First-principles data

trigonal ordered In0.5Ga0.5Se0.75Te0.25 in P3m1, -3% (0001) biaxial strain; PBE+D3(BJ); volume: 26.9 Å³/atom
tetragonal MnCo2Al in I4/mmm; GGA-PBEsol; volume: 11.1 Å³/atom
tetragonal MnCuCd2 in P4/mmm, -2.4% (001) biaxial strain; DFT-LDA; magnetic moment: 0.96 μB/atom
cubic PtSe in F-43m; GFN1-xTB (tight binding); calculated band gap: 0.00 eV
monoclinic ruthenium(VIII) oxide (RuO4) in C2/c; vdW-DF-C09; volume: 14.0 Å³/atom
cubic titanium monophosphide (TiP) in Fm-3m; DFT-LDA; elastic constant C44: 61.65 GPa; Poisson's ratio (Hill average): 0.247; longitudinal speed of sound in a polycrystal: 7.877 km/s; transverse speed of sound in a polycrystal: 4.563 km/s; elastic Debye temperature: 615.9 K
C in Fd-3m, +2% biaxial strain in the (110) plane; GFN1-xTB (tight binding); energy relative to the unstrained cell: 18.45 meV/atom; mean in-plane stress, positive in tension: 25.66 GPa
HfZrO4 in P21, -3.6% biaxial strain in the (001) plane, other dimensions held; CHGNet 0.3.0+D3(BJ) (machine-learned potential); energy relative to the unstrained cell: 45.29 meV/atom; mean in-plane stress, positive in tension: -18.19 GPa
trigonal ZrTi2Mo3N6 in P3m1; BLYP; density of states within about 0.4 eV of the Fermi level: 0.543 states/eV per atom
bcc Fe in Im-3m; GGA-PBE; volume: 11.4 Å³/atom [measured: volume 11.78 Å³/atom (298 K, diffraction)]
monoclinic CaMn2Al2O7 in C2/c; r²SCAN; largest spin moment on one atom: 3.710 μB
monoclinic TaNb3V2C3 in Cm; GGA-PBEsol; density of states within about 0.2 eV of the Fermi level: 0.404 states/eV per atom
hexagonal Mn2BiCl in P-6m2; r2SCAN+rVV10; magnetic moment: 0.00 μB/atom
tetragonal ordered AlP0.5As0.5 in P-4m2, in the unit cell of Ga2PAs; GGA-PBE; calculated smallest direct gap: 1.609 eV
trigonal ordered ReSe1.5Te0.5 in P3m1; MACE-MPA-0 (machine-learned potential) (remark: doubtful: it includes the strain energy of another functional's geometry); formation energy: 0.01 eV/atom
monoclinic Mg2In2O5 in C2/m; r²SCAN (remark: doubtful); hole mass (harmonic mean over directions): 1.679 m_e